DFT results

Within PBEsol, ordered Sn0.1Si0.4Ge0.5 (space group I-4) (-0.5% uniaxial strain parallel to [001]) is found to have an atomic volume of 23 Å³ per atom.

Measurements on HfO2 (P21/c) find a volume of 11.53 Å³/atom (diffraction). Within PET-MAD-S 1.6 (machine-learned potential), HfO2 (space group P42/nmc) is found to have an atomic volume of 11 Å³ per atom.

Within MACE-MPA-0 (machine-learned potential), HfTiO4 (space group P-4m2) is found to have an atomic volume of 11 Å³ per atom.

FeNi2 (space group Cmmm) (+1.5% biaxial strain in the (100) plane) was studied in EAM (force field), where its atomic volume equals 11 Å³ per atom.

When WN (P-6m2) is measured, the volume is 10.23 Å³/atom (diffraction). Within PBE, WN (tungsten mononitride) (space group P63/mmc) is found to have an atomic volume of 10 Å³ per atom.

Within PBE, Hf3TiVN5 (space group Imm2) (+2% uniaxial strain parallel to [010]) (remark: doubtful) is found to have an atomic volume of 11 Å³ per atom.

Within PBEsol, BaSrNCl (space group R3m) is found to have an atomic volume of 25 Å³ per atom.

AlBNP (space group P-6m2) was studied in rVV10 (remark: doubtful: it relaxed to a cell whose proportions differ from the given one's by over 8%), where its atomic volume equals 15 Å³ per atom.

ordered WHfSe0.5S0.5Te3 (space group Pm) was studied in rev-vdW-DF2, where its atomic volume equals 26 Å³ per atom.

Sc4InN5 (space group R-3m) was studied in LDA, where its atomic volume equals 11 Å³ per atom.

MoPt (space group P4/mmm) was studied in EAM (force field), where its atomic volume equals 16 Å³ per atom.

Within PBEsol, LuNbO4 (lutetium orthoniobate) (space group P21) is found to have an atomic volume of 12 Å³ per atom.

Within PBE, ScGe2NbO6 (space group Amm2) is found to have an atomic volume of 14 Å³ per atom.

NaLaTa2O7 (space group P4/mmm) was studied in SevenNet-l3i5 (machine-learned potential), where its atomic volume equals 15 Å³ per atom.

RuPt2NiSi4 (space group Pm) was studied in PBE, where its atomic volume equals 14 Å³ per atom.

Within PBEsol, HfMoN2 (space group P-3m1) (+1.5% uniaxial strain along [1-100]) is found to have an atomic volume of 11 Å³ per atom.

Sn3S5Se (space group P3m1) was studied in LDA, where its atomic volume equals 22 Å³ per atom.

TaNbSb2 (space group P1) (P1 order with 69% unlike pairs) was studied in PET-OMAD-S (machine-learned potential), where its atomic volume equals 21 Å³ per atom.

Within PBE, HfTa2N3 (space group P-3m1) is found to have an atomic volume of 11 Å³ per atom.

Within MS2, ordered Hf0.5Zr0.5Ni3 (space group P-6m2) is found to have an atomic volume of 12 Å³ per atom.

Within SevenNet-0 (machine-learned potential), ordered Sn0.5Ge0.5C7 (space group Amm2) is found to have an atomic volume of 7 Å³ per atom.

Fe2CoPd (space group Cmcm) was studied in PBEsol, where its atomic volume equals 12 Å³ per atom.

As measured, unstrained Ba2LaNbO6 (C2/m) has a volume of 15.61 Å³/atom (300 K, diffraction). Ba2LaNbO6 (space group C2/m) (+1.5% isotropic strain within the (010) plane) was studied in r²SCAN, where its atomic volume equals 16 Å³ per atom.

In experiments on TaGe2 (P6222), the volume is 15.79 Å³/atom (diffraction). TaGe2 (tantalum digermanide) (space group I4/mmm) was studied in LDA, where its atomic volume equals 16 Å³ per atom.

In the lab, CoFe (Pm-3m) at ambient pressure shows a volume of 11.66 Å³/atom (diffraction). Within r²SCAN, B2 CoFe (space group Pm-3m) (under 10 GPa) is found to have an atomic volume of 11 Å³ per atom.

Within PBEsol, W8CoPdSi2 (space group P422) is found to have an atomic volume of 15 Å³ per atom.

K2YAgBr6 (space group Fm-3m) was studied in PBE, where its atomic volume equals 36 Å³ per atom.

CaAl2HfO6 (space group I-42m) was studied in PBEsol, where its atomic volume equals 10 Å³ per atom.

Within PBE+D3(BJ), MoSSe (space group P3m1) (+0.75% biaxial strain in the (0001) plane) is found to have an atomic volume of 19 Å³ per atom.

SiGe (space group Ama2) (-2% uniaxial strain along [010]) was studied in Tersoff (force field), where its atomic volume equals 21 Å³ per atom.

Si5GeN8 (space group Pm) (-1.5% biaxial strain in the (001) plane) was studied in PBE, where its atomic volume equals 11 Å³ per atom.

ordered Ta0.25Nb0.75O2 (space group C2/m) (under 5 GPa) was studied in MACE-MPA-0 (machine-learned potential), where its atomic volume equals 12 Å³ per atom.